formula	space group	case	observed	theory	remark	result
PtCuGaIn	F-43m	-	-	mBEEF	-	mean atomic volume 15.5 A^3/atom
Y6CuAuAl4	I4/mmm	-	-	PBEsol	-	bulk modulus B0 71 GPa
NpCuPO	P4/nmm, No. 129	-	-	MACE-MPA-0 (machine-learned potential)	-	formation enthalpy -1.61 eV/atom
Cs2RbKCd4Sb4	C2/m, No. 12	-	-	HSE06	-	computed min. direct gap 0.704 eV
Ti4Fe5Ga	P4/mmm	-	-	PBEsol	-	mean atomic volume 12.2 A^3/atom
spinel Ni2GeO4	-	+3% uniaxial deformation along [110]	unstrained Ni2GeO4 (spinel, Fd-3m): ordered moment 2.2 μB (for Ni, neutron diffraction)	PBEsol	-	maximum site-projected spin moment 1.545 Bohr magnetons; strain energy 5.359 meV/atom; σ_uniaxial (tensile > 0) 5.922 GPa
dolomite-type MgCdC2O6	R-3	-	volume 10.30 Å³/atom (diffraction)	PBEsol	-	mean atomic volume 10.3 A^3/atom
Sr2ZnO3	P-3m1	on the lattice of Ca2ZnO3	-	SevenNet-l3i5 (machine-learned potential)	-	bulk modulus B0 165 GPa
ZnZrF6	P-31c, No. 163	-	-	SevenNet-l3i5 (machine-learned potential)	-	formation enthalpy -3.21 eV/atom
pyrite-type NiF2	-	-	NiF2 (P42/mnm): formation enthalpy -667 kJ/mol (298 K)	r2SCAN	-	formation enthalpy -2.22 eV/atom
La2NiLiGe4	Amm2, No. 38	-	-	PBEsol	-	formation enthalpy -0.76 eV/atom
CaZrSe3	Pnma, No. 62	cell parameters taken from SrZrSe3	-	HSE03	-	computed min. direct gap 1.038 eV
USn3	Pm-3m	-	-	PBEsol	not the ground state; doubtful	net magnetic moment μ 0.31 μB per atom
Os2Al3Ga	C2, No. 5	-	-	AM05	-	effective mass of electrons 0.54 m₀
Ir3Co	I4/mmm, No. 139	-	-	PBEsol+SOC	-	DOS within ~0.2 eV of EF 1.223 states/eV per atom; maximum site-projected spin moment 0.814 Bohr magnetons; maximum on-site orbital magnetic moment (absolute value) 0.011 Bohr magnetons
Ta4ReTe10	Cm, No. 8	biaxial ε∥ = +2%, (001) plane	-	HISS	-	computed band gap 0.00 eV
C14H10N4O4	P-1, No. 2	-	volume 10.53 Å³/atom (298 K, diffraction)	PET-MAD-S 1.6+D3(BJ) (machine-learned potential)	-	mean atomic volume 10.3 A^3/atom
PuAl3	Pm-3m	-	-	PBEsol	-	mean atomic volume 18.6 A^3/atom
Fe2WCSn	P4/mmm, No. 123	-	-	HSE06	-	DOS within ~0.2 eV of EF 0.265 states/eV per atom; spin polarisation near the Fermi level -71.26 %; G_VRH 102.4 GPa; polycrystalline Young's modulus (Hill) 252.0 GPa; elastic constant C11 302.7 GPa; elastic constant C12 98.65 GPa
BaSr3S4	P4/mmm, No. 123	-	-	MS0	-	mean atomic volume 29.3 A^3/atom
HfRh2P2	P-3m1, No. 164	-	-	PBEsol	-	formation enthalpy -1.03 eV/atom
RbNa5As2	P3m1, No. 156	-	-	PBEsol	-	elastic constant C44 8.51 GPa; ν (Hill average) 0.255; longitudinal sound velocity vl (polycrystalline) 3.400 km s⁻¹; polycrystalline transverse sound velocity 1.950 km s⁻¹; θD from the mean sound velocity 212.0 K
Sc2Se2Te	Immm	+0.5% biaxial strain in the (001) plane	-	LDA	doubtful: the gap is so narrow that the bands may be inverted	effective mass of electrons 0.38 m₀
CrIr3	Pm-3m, No. 221	+1.5% uniaxial deformation along [111]	-	HSE06	doubtful	computed band gap 0.00 eV